1. SnPt2S2Se4 in C2: r²SCAN+rVV10 volume 23.1 Å³/atom
2. Nb3Au in Pm-3n: DFT-HSE06 volume 17.6 Å³/atom [observed: volume = 17.66 Å³/atom (diffraction)]
3. LuScO₂S in P4mm: DFT-PBEsol bulk modulus 108 GPa
4. Cd₂Sn₂As₂BiSb in C2, [100] axis strained by +2.4%, remaining dimensions unchanged: DFT-PBEsol (remark: without LO-TO splitting) highest zone-center phonon 193 cm-1